- triclinic ordered Cd0.75Zn0.25O (P-1), C2/m order: PBE a 3.288 Å, unit-cell edge length b 5.714 Å, cell parameter along the c axis 5.728 Å, crystallographic density Dx 7.637 g/cc, mean nearest-neighbor separation 2.269 Å
- tetragonal HfTiVN3 (I4mm), +2.4% biaxial strain in the (001) plane: PBEsol strain along the (001) plane normal -1.065 %
- CoSb2S4, two-dimensional (2D) nanosheet: PBEsol density of states within about 0.2 eV of the Fermi energy 0.423 states/eV per atom, spin polarization near the Fermi level 77.85 %, maximum site-projected spin moment 0.897 Bohr magnetons
- tetragonal Sn2AlTaO6 (P4/mmm): SevenNet-l3i5 (machine-learned potential) volume 12 A^3/atom
- cubic Co3GaN (Pm-3m): PBEsol bulk modulus B 242 GPa
- orthorhombic PdCuSn2 (Pnnm), on the lattice of AuCuSn2: WC computed Eg 0.0 eV
- rhombohedral Ca3RhCrO6 (R-3c): PBE+U a 9.170 Å, cell parameter along the c axis 10.99 Å
- monoclinic ordered ZnS0.75Te0.25 (Cm), at 4 GPa: PBE volume 21 A^3/atom
- TaNb7C4N4 (C2), +2.4% biaxial strain in the (001) plane, other dimensions held: PBEsol density of states within about 0.4 eV of the Fermi energy 0.555 states/eV per atom, strain energy 26.02 meV per atom, mean in-plane stress σ∥ (positive = tensile) 15.21 GPa
- WC-type MoC: PBE density of states within about 0.2 eV of the Fermi energy 0.216 states/eV per atom, mean Fermi speed 5.504 10⁵ m/s, orientationally averaged unscreened plasma frequency 4.159 eV, basal-plane Drude plasma energy ħω_p 4.317 eV, c-axis Drude plasma frequency 3.824 eV, mean ρ0 × λ over crystal directions 16.62 10⁻¹⁶ Ω m²
- Sr2PdO3 (Immm), +3.6% biaxial strain in the (001) plane: PBE (remark: without LO-TO splitting) highest Γ-point phonon frequency 537 cm⁻¹
- β-Si3N4 (P63/m): LDA computed minimum vertical band gap 4.223 eV; vs experiment: Si3N4 (Fd-3m): band gap 5.05 eV
- tetragonal La2CH2 (I-4m2), at 2 GPa: r²SCAN (V − V0)/V0 -5.965 %
- In3GaSe3S, sheet, -1.2% biaxial strain in its plane: vdW-DF2 (remark: doubtful) CBM depth below vacuum 4.4 eV
- tetragonal NbW4GeSi9 (I4mm): PBE heat of formation -0.3 eV/atom
- cubic Ti3NbN4 (Pm-3m): WC volume 10 A^3/atom
- rhombohedral Ta4WC5 (R-3m): PBEsol a 3.130 Å, cell parameter along the c axis 38.27 Å, crystallographic density Dx 14.85 g/cc, mean nearest-neighbor separation 2.207 Å
- rhombohedral YLu2AlN4 (R3m): SevenNet-l3i5 (machine-learned potential) bulk modulus B 179 GPa
- rhombohedral ordered CdSe0.25Te0.75 (R3m): Stillinger-Weber (force field) volume 32 A^3/atom
- trigonal ordered In0.25Ga0.75Se0.75S0.25 (P3m1): PET-OMat-S+D3(BJ) (machine-learned potential) bulk modulus B 33 GPa
- monoclinic MnSn9O20 (C2/m): PBE+U heat of formation -2.1 eV/atom
- hexagonal MoSnSe4 (P-6m2): PBE+D3(BJ) crystallographic density Dx 6.616 g/cc, mean nearest-neighbor separation 2.643 Å, a 3.508 Å, cell parameter along the c axis 12.49 Å, average nearest-neighbor distance at the 6-coordinate Sn site 2.705 Å
- hexagonal SnZnSe2 (P-6m2): LDA (remark: doubtful) orientationally averaged effective hole mass (harmonic average) 0.965 mₑ
- KYAg8 (C2/m), -1.5% biaxial strain in the (001) plane: MACE-MPA-0 (machine-learned potential) strain energy 1.619 meV per atom, mean in-plane stress σ∥ (positive = tensile) -0.705 GPa